| crystal | space group | method | result | observed |
|---|---|---|---|---|
| LaB6 | Pm-3m | BEEF-vdW | unit cell dimension a 4.158 angstrom | a = 4.156 Å (cubic hexaboride, 300 K, neutron powder diffraction) |
| B20 RuGe | P213 | OFR2 | formation energy -0.25 eV/atom | - |